First-principles data

r2SCAN run on hexagonal ErHgTl (space group P63mc) finished: K_0 = 69 GPa
r2SCAN run on tetragonal Lu2CrO6 (space group P42/nnm) finished: K_0 = 145 GPa
PBEsol run on cubic CaNbPd6 (space group Fm-3m) finished: K_0 = 176 GPa
r2SCAN+U run on monoclinic divanadium pentoxide (V2O5) (space group C2/m) finished: K_0 = 63 GPa; vs expt.: V2O5 (Pmmn): bulk modulus 50 GPa
r2SCAN+U run on orthorhombic chromium(III) oxyhydroxide (CrO(OH)) (space group Pmn21) finished: K_0 = 182 GPa; vs expt.: bulk modulus 191 GPa (300 K, synchrotron X-ray diffraction to 6.2 GPa)
r2SCAN+U run on monoclinic Fe4B6O13 (space group Cm) finished: K_0 = 68 GPa
r2SCAN run on rhombohedral Ag3HgVO4 (space group R3m) finished: K_0 = 76 GPa
r2SCAN run on monoclinic iridium diphosphide (IrP2) (space group P21/c) finished: K_0 = 208 GPa
r2SCAN+U run on cubic K2NaWF6 (space group Fm-3m) finished: K_0 = 48 GPa
r2SCAN run on cubic TaVMn2 (space group Fm-3m) finished: K_0 = 253 GPa
r2SCAN+D4 run on orthorhombic germanium(II) sulfide (space group Pnma) finished: K_0 = 26 GPa; vs expt.: bulk modulus 40.7 GPa (alpha-SnS type)
r2SCAN run on Cu15O8 (space group R-3m) finished: K_0 = 80 GPa
r2SCAN run on Ta5Ga3C (space group P63/mcm) finished: K_0 = 211 GPa
r2SCAN run on tetragonal Mg2AuGa8 (space group P4/mmm) finished: K_0 = 62 GPa
r2SCAN run on monoclinic copper diphosphide (CuP2) (space group P21/c) finished: K_0 = 99 GPa
r2SCAN run on triclinic BeB2O4 (space group P-1) finished: K_0 = 262 GPa
r2SCAN run on orthorhombic bismuth zirconate (Bi2Zr2O7) (space group P212121) finished: K_0 = 79 GPa
r2SCAN+rVV10 run on LiMgGa2AlTe4 (space group P21/c) finished: K_0 = 38 GPa
r2SCAN+rVV10 run on rhombohedral La6Mg2P3S4 (space group R-3m) finished: K_0 = 82 GPa
r2SCAN+rVV10 run on LaAl2N3 (space group Cmc21) finished: K_0 = 162 GPa
r2SCAN run on beta-NaFeO2-type cadmium germanium nitride finished: K_0 = 163 GPa
r2SCAN+rVV10 run on tetragonal Si3C2S2 (space group P-4m2) finished: K_0 = 65 GPa
r2SCAN+rVV10 run on rhombohedral Ca2LaY5Te8 (space group R-3m) finished: K_0 = 58 GPa
r2SCAN+rVV10 run on In2Sb(PF6)2Cl3 (space group P1) finished: K_0 = 12 GPa
r2SCAN+U run on orthorhombic MgMo2O5 (space group Cmcm) finished: K_0 = 167 GPa
r2SCAN+rVV10 run on orthorhombic K8Ag4InAl3As8 (space group Pccm) finished: K_0 = 34 GPa
r2SCAN run on rhombohedral Al3B (space group R-3m) finished: K_0 = 112 GPa
r2SCAN run on SrMg2Cd3 (space group P6/mmm) finished: K_0 = 42 GPa
r2SCAN run on cubic Ta3V3C (space group Fd-3m) finished: K_0 = 229 GPa
r2SCAN run on cubic Ba7Zn6Hf4O21 (space group F-43m) finished: K_0 = 95 GPa
r2SCAN run on tetragonal NiAlSi (space group P4/nmm) finished: K_0 = 149 GPa
r2SCAN+U run on cubic KSrIrWO6 (space group F-43m) finished: K_0 = 200 GPa